Simulation summary

Compound  Symmetry  Case  Theory  Remark  Result  expt.
NbWCo6  P-6m2  -  PBEsol  -  a-axis lattice constant 5.070 Å; length of lattice vector c 4.068 Å  -
MgSc2Zn  Fm-3m  -  r2SCAN  -  a-axis lattice constant 6.904 Å; theoretical density 3.626 g/cm³; average nearest-neighbor distance 2.989 Å; separation of the closest pair of atoms 2.989 Å  -
Ge3AsP2  C2/m  -  r2SCAN+D3(BJ)  -  a-axis lattice constant 16.02 Å; b lattice parameter 3.669 Å; length of lattice vector c 9.493 Å  -
Zr2TaNbTe8  P-3m1  Sb substituting for Te (site 1 of 4), 1 in 24  r2SCAN+D3(BJ)  -  a-axis lattice constant 3.833 Å; length of lattice vector c 26.89 Å; average distance from the dopant site to its 3 nearest neighbors 2.804 Å; ΔV_atom/V_atom -0.699 %  -
La2Ru2CGe2  C2/m  calcium substitutional on lanthanum, 1 out of 8  r2SCAN  -  a-axis lattice constant 11.39 Å; b lattice parameter 4.203 Å; length of lattice vector c 7.256 Å; average distance from the dopant site to its 2 nearest neighbors 2.753 Å; ΔV_atom/V_atom -0.774 %  -
Ti3Ta4SiC4  P3m1  niobium substitutional on tantalum (site 1 of 4), 1 out of 16  r2SCAN  -  a-axis lattice constant 3.084 Å; length of lattice vector c 18.76 Å; average distance from the dopant site to its 12 nearest neighbors 3.048 Å; ΔV_atom/V_atom 0.053 %  -
Cu2SnSSe2  Cmc21  -  r2SCAN  -  a-axis lattice constant 11.88 Å; b lattice parameter 6.839 Å; length of lattice vector c 6.547 Å; theoretical density 5.442 g/cm³; average nearest-neighbor distance 2.363 Å; separation of the closest pair of atoms 2.273 Å  -
Sc5Ru4Au  P4/mmm  -  r2SCAN  -  a-axis lattice constant 3.232 Å; length of lattice vector c 16.14 Å; theoretical density 8.133 g/cm³; average nearest-neighbor distance 2.750 Å; separation of the closest pair of atoms 2.694 Å  -
NbO  Pm-3m  Mg substituting for Nb, 1 in 12  r2SCAN  -  a-axis lattice constant 4.211 Å; average distance from the dopant site to its 4 nearest neighbors 2.114 Å; ΔV_atom/V_atom -0.465 %  -
Ge5Si  P21  N substituting for Ge (site 2 of 5), 1 in 20  r2SCAN  -  a-axis lattice constant 3.957 Å; b lattice parameter 6.438 Å; length of lattice vector c 10.37 Å; average distance from the dopant site to its 4 nearest neighbors 2.192 Å; ΔV_atom/V_atom -3.491 %  -
FeSn2  I4/mcm  -  PBEsol  not the ground state  a-axis lattice constant 6.435 Å; length of lattice vector c 5.251 Å  a = 6.53, c = 5.32 Å (C16 type)
Ba2BiTaO6  R-3  aluminum substitutional on bismuth, 1 out of 4  PBEsol  -  a-axis lattice constant 5.982 Å; length of lattice vector c 14.50 Å; average distance from the dopant site to its 6 nearest neighbors 2.135 Å; ΔV_atom/V_atom -3.611 %  -
ScPtAl  Pnma  -  r2SCAN  -  a-axis lattice constant 6.452 Å; b lattice parameter 4.309 Å; length of lattice vector c 7.535 Å  a = 6.428, b = 4.29, c = 7.545 Å (single crystal, 295 K, single-crystal XRD, on the paper's own axes)
In2AlN3  P-3m1  -  r2SCAN  -  a-axis lattice constant 3.148 Å; length of lattice vector c 7.799 Å; theoretical density 7.409 g/cm³; average nearest-neighbor distance 2.203 Å; separation of the closest pair of atoms 2.125 Å  -
Fe2Co3Pd3  P3m1  lithium substitutional on palladium (next to 6 Co and 6 Pd), 16.7% Li substitution  PBEsol  -  a-axis lattice constant 2.626 Å; length of lattice vector c 16.56 Å; average distance from the dopant site to its 12 nearest neighbors 2.633 Å; ΔV_atom/V_atom -0.743 %  -
La2RhPt3Si4  P-4m2  nickel substitutional on silicon (site 3 of 3), 12.5% Ni substitution  r2SCAN  -  a-axis lattice constant 4.242 Å; length of lattice vector c 10.01 Å; average distance from the dopant site to its 5 nearest neighbors 2.555 Å; ΔV_atom/V_atom -0.158 %  -